Crystal & Space group & experiment & Method & Result \\
\hline
BaSiF6 & R-3m & - & QSGW & calculated band gap E$_g$ 14.85 eV \\
TaVSi & Pnma, no. 62 & - & DFT-r2SCAN & volume 14.5 Å³/atom \\
ordered In$_{0.5}$Ga$_{1.5}$O$_3$ & Cm, no. 8 & - & r2SCAN+rVV10 & crystallographic density D$_x$ 6.11 g cm⁻³; formation energy ΔE$_{cp}$ relative to the most competing phases 102 meV/atom; cohesion energy 4.87 eV per atom \\
Na$_2$Si$_2$O$_5$ & Pbcm, no. 57 & - & DFT-r2SCAN & average surface energy of the equilibrium crystal shape 0.45 J/m²; surface area fraction of the dominant form on the equilibrium crystal shape 42 %; Wulff shape flatness 1.05; degree of elongation of the equilibrium particle shape 3.64; sphericity of the equilibrium crystal shape 0.71; E$_{form}$ (5 nm NP) -2.647 eV per atom \\
ordered SnSe$_{0.75}$S$_{1.25}$ & P3m1, no. 156 & SnSe0.75S1.25 (alloy, P-3m1): optical gap 1.71 eV (300 K, piezoreflectance) & DFT-HSE06 & calculated direct gap E$_g$^dir 1.79 eV \\
TaIr$_2$ & Pnma, no. 62 & - & DFT (LDA) & calculated band gap E$_g$ 0.00 eV \\
Zr$_3$Al$_2$Ge & Cmcm, no. 63 & - & DFT-r2SCAN & volume 19.5 Å³/atom \\
LaUS2 & P4/nmm & - & DFT-r2SCAN & crystallographic density D$_x$ 7.68 g cm⁻³; cohesion energy 5.89 eV per atom; density of states at the Fermi level 0.60 per eV per atom \\